## Se8S [P1]
MACE-MPA-0+D3(BJ) (machine-learned potential) results
remark: doubtful: it relaxed to a cell whose proportions differ from the given one's by over 8%
bulk elastic modulus: 20 GPa

## (100)-oriented rutile titania surface, 4.6 Å film
GGA-PBEsol results
IP: 8.01 eV
observed: TiO2 (P42/mnm): ionisation energy = 8.2 eV ((110) face)

## TaNbCN [Pmm2, orthorhombic], neutral C vacancy (VC), 32-atom cell, from the pure elements
PET-OMat-S (machine-learned potential) results
formation energy E_f: 2.12 eV

## Cu4BiSb3S8 [Pm]
r²SCAN results
theoretical E_gap: 0.90 eV

## SnGeO4 [Cmmm, orthorhombic]
r2SCAN+rVV10 results
theoretical widest band gap in the vicinity of the Fermi level: 1.887 eV
theoretical occupied-unoccupied gap: 1.887 eV

## SnGeBi4Te8 [C2/m, monoclinic], freestanding sheet, 2 layers
HSE06@PBE results
IP: 5.03 eV

## TiW2CN2 [P-6m2], (11-20) surface, 5.7 Å film
r²SCAN results
work function φ: 4.40 eV

## WMoP3As [Cm, monoclinic], neutral As-on-Mo antisite (AsMo), 36-atom cell
LDA results
density of states N(E) averaged over approximately EF ± 0.4 eV: 0.210 states/eV per atom

## Ge (germanium), (111) facet, 16.4 Å film, hydrogen-capped
PBE+D3(BJ) results
remark: doubtful: it includes the strain energy of another functional's geometry
E_surf with the bulk solid and H2 molecules as reference states: 0.438 J m⁻²

## Pt8Si3Ge [I4/mmm]
PET-OMat-S (machine-learned potential) results
volume: 16.1 Å³ per atom

## (11-20)-oriented CdHgTe2 surface [R3m, rhombohedral], 4.6 Å film
LAK results
IP: 5.23 eV

## Bi2Te3, sheet
HSE results
theoretical widest band gap in the vicinity of the Fermi level: 1.514 eV
theoretical occupied-unoccupied gap: 1.514 eV

## MgCd3S4 [P21/m], (010) surface, 7.6 Å film
HSE06@PBE results
theoretical direct band gap: 1.453 eV

## Ga6As2PSb3 [P31m]
PET-OMat-S (machine-learned potential) results
speed of sound (longitudinal, polycrystalline): 4.269 km s⁻¹
polycrystalline transverse sound velocity: 2.467 km s⁻¹
Debye temperature derived from elastic moduli: 273.9 K

## TiZr2SiO8 [C2/m, monoclinic]
rigid-ion Morse (force field) results
volume: 11.1 Å³ per atom

## (010)-oriented K4HfCS6 surface [Imm2, orthorhombic], 11.3 Å film
LDA results
remark: doubtful: it includes the strain energy of another functional's geometry
specific surface energy: 0.25 J m⁻²

## Ti4C3N [Pm-3m, cubic]
r2SCAN+rVV10 results
speed of sound (longitudinal, polycrystalline): 10.52 km s⁻¹
polycrystalline transverse sound velocity: 6.476 km s⁻¹
Debye temperature derived from elastic moduli: 990.8 K

## FeGeNi4O8 [F-43m, cubic]
GGA-PBEsol results
remark: not the ground state; doubtful: it includes the strain energy of another functional's geometry
formation energy per atom: -1.10 eV per atom

## CoFe [Pm-3m, cubic]
LDA results
remark: doubtful: it includes the strain energy of another functional's geometry
formation energy per atom: 0.02 eV per atom

## Sb3GaSe4Te2 [Cm, monoclinic], freestanding sheet, 1 layer
PBE+D3(BJ) results
cleavage energy: 0.46 J m⁻²

## Mg2Zn3O5 [Imm2], Ni substituting for Zn (site 2 of 2), 1 in 9
HSE results
remark: doubtful
theoretical widest band gap in the vicinity of the Fermi level: 2.674 eV
observed: Zn0.6Mg0.4O (alloy, wurtzite, P63mc): optical gap = 4.35 eV (film, 298 K, approximate, excitonic absorption edge, barrier layers, optical transmittance)

## alpha-cesium chloride
r²SCAN results
volume: 35.5 Å³ per atom
observed: volume = 35.04 Å³/atom (diffraction)

## CuInTe2 [I-42d], (110) surface, 8.7 Å film
LDA results
specific surface energy: 0.50 J m⁻²

## Hf2Zr3CN4 [Cm, monoclinic]
optB88-vdW results
density of states N(E) averaged over approximately EF ± 0.4 eV: 0.297 states/eV per atom

## Mg3H2Cl4 [I4/mmm, tetragonal], neutral Mg vacancy (VMg) (4-fold site), 36-atom cell
GGA-PBEsol results
net magnetic moment of the simulation cell (spin only): 1.998 μ_B
largest local magnetic moment (spin contribution): 0.103 μ_B

## (111)-oriented Tl2WCl6 surface [Fm-3m, cubic], 17.4 Å film
r2SCAN+SOC results
remark: doubtful: it includes the strain energy of another functional's geometry
specific surface energy: 0.08 J m⁻²

## Hg2ZnSeTe2 [I-4m2, tetragonal]
GGA-PBE results
remark: doubtful
modulus of rigidity (Hill average): 15.25 GPa
Hill Young's modulus EH: 40.55 GPa
stiffness matrix element C11: 63.61 GPa
stiffness matrix element C12: 21.81 GPa
stiffness matrix element C13: 33.21 GPa
stiffness matrix element C33: 52.35 GPa

## Ag4AuCuSn6 [R-3, rhombohedral]
GGA-PBEsol results
formation energy per atom: -0.04 eV per atom

## BaSb2O6 (barium antimonate) [P-31m, trigonal], Sr substitutional on Ba (SrBa), 1 in 6
HSE results
theoretical widest band gap in the vicinity of the Fermi level: 4.459 eV
theoretical occupied-unoccupied gap: 4.459 eV

## Ga6SeS5, freestanding sheet
HSEsol results
remark: doubtful
CBM depth below vacuum: 3.18 eV

## WMo3S4Se4 [Pm, monoclinic], neutral Se-on-S antisite (SeS) (site 2 of 4), 24-atom cell
GFN1-xTB (tight binding) results
remark: doubtful: it relaxed to a cell whose proportions differ from the given one's by over 8%
theoretical widest band gap in the vicinity of the Fermi level: 1.187 eV
theoretical occupied-unoccupied gap: 1.187 eV

## Al5P2As3 [Cm, monoclinic], neutral As vacancy (VAs) (site 1 of 3), 30-atom cell, from the pure elements
SevenNet-l3i5 (machine-learned potential) results
formation energy E_f: 3.69 eV